Pb2OClF (Cmme): theory against experiment

### Volume
| source | value | notes |
|---|---|---|
| MACE-MPA-0 (machine-learned potential) | 22.32 Å³/atom | calculated |
| SevenNet-l3i5 (machine-learned potential) | 22.1 Å³/atom | calculated |
| PBE | 22.04 Å³/atom | calculated |
| r2SCAN | 21.04 Å³/atom | calculated |
| experiment | 20.61 Å³/atom | diffraction |